Calculated properties

compound & symmetry & case & functional & remark & volume per atom [Å³ per atom] & experimental value \\
\hline
Hf$_{6}$AlGa$_{2}$N$_{3}$ & #12 & - & PET-MAD-S 1.6 (machine-learned potential) & - & 15.6 & - \\
La$_{4}$Ag$_{3}$Au & #123 & pressure: 4 GPa & DFT-r2SCAN & - & 25.9 & - \\
VAg5 & P2/m & at 6 GPa & DFT-r2SCAN & - & 16.4 & - \\
barium titanium oxide (BaTiO$_{3}$) & #194 & - & OFR2 & - & 14.3 & BaTiO3 (R3m): volume = 12.84 Å³/atom (diffraction) \\
C$_{26}$H$_{10}$F$_{4}$S$_{4}$ & #14 & pressure: 1.5 GPa & HSE06+D3(BJ) & - & 10.4 & C26H10F4S4 (P21/c) at ambient pressure: volume = 11.46 Å³/atom (113 K, diffraction) \\
Y2PtPd3 & R-3m & - & DFT-r2SCAN & - & 18.6 & - \\
NpAl$_{3}$ & #221 & +3% [110] uniaxial strain & DFT-PBEsol & not the ground state & 19.0 & - \\
Mg$_{4}$Sn$_{3}$ & #71 & pressure: 2 GPa & DFT-r2SCAN & - & 22.4 & - \\